Calculated properties

MnFe3 (R-3m, rhombohedral) | DFT-PBEsol | calculated E_g: 0.00 eV
C34H42N6NiS4 (P-1, triclinic) | r2SCAN+D3(BJ) | lattice parameter b: 8.160 Å | c-axis length: 15.86 Å | theoretical density: 1.371 g/cc | average nearest-neighbor distance: 1.165 Å | minimum first-shell distance around C: 1.079 Å | longest center-to-vertex distance in the C coordination polyhedron: 1.465 Å
Ag2ClI (P3m1, trigonal) | DFT (LDA) | mean atomic volume: 28.0 Å^3/atom
β-cristobalite SiO2 (I-42d), +2.25% shear strain between [100] and [001] | SG4 (remark: doubtful) | hole effective mass (harmonic mean over directions): 2.743 mₑ
Sr2BiSbO6 (C2/m, monoclinic) | DFT-PBEsol | min. optical phonon freq. at Γ (imag. as negative): 70.08 1/cm | direction-averaged optical dielectric constant: 5.119 | mean long-wavelength refractive index: 2.263
Ag5Mn2Sb (I4mm, tetragonal) | r2SCAN+rVV10 | magnetization M: 0.00 μB per atom
Ge3Cl2Br4 (P-3m1, trigonal), +2.4% biaxial strain parallel to (0001) | r2SCAN+rVV10 | mean atomic volume: 28.5 Å^3/atom
Fr2AsOF5 (I4mm, tetragonal), under uniaxial strain of -2.4% in the [110] direction, other dimensions fixed | r2SCAN+D4 | calculated E_g (direct): 4.094 eV
Nb3CoNi2Si3 (P3m1, trigonal) | SevenNet-0 (machine-learned potential) | formation energy per atom: -0.17 eV per atom
Au3Ag4 (Immm, orthorhombic) | EAM (force field) | mean atomic volume: 16.8 Å^3/atom
MnCoP (P-62m, hexagonal) | DFT (r2SCAN) | magnetization M: 1.06 μB per atom [measured: MnCoP (Pnma): net moment 1.01 μB/atom (from the magnetisation)]
HgPb2SnTe4 (P2/m) | optB88-vdW (remark: doubtful: it includes the strain energy of another functional's geometry) | formation energy per atom: -0.32 eV per atom
Sr2LaWO6 (C2/m, monoclinic), -1% biaxial strain parallel to (001) | DFT-PBEsol | mean atomic volume: 14.6 Å^3/atom
Ga4AlP3As2 (Imm2, orthorhombic) | GFN1-xTB (tight binding) | min. optical phonon freq. at Γ (imag. as negative): 59.29 1/cm
Ni3Te4 (R-3m), at 15 GPa | PET-OMAD-S (machine-learned potential) | mean atomic volume: 17.4 Å^3/atom
PtAgCu2 (P2/m, monoclinic) | DFT-PBEsol | DOS within ~0.2 eV of E_F: 0.344 states/eV per atom | average v_F: 7.277 10⁵ m/s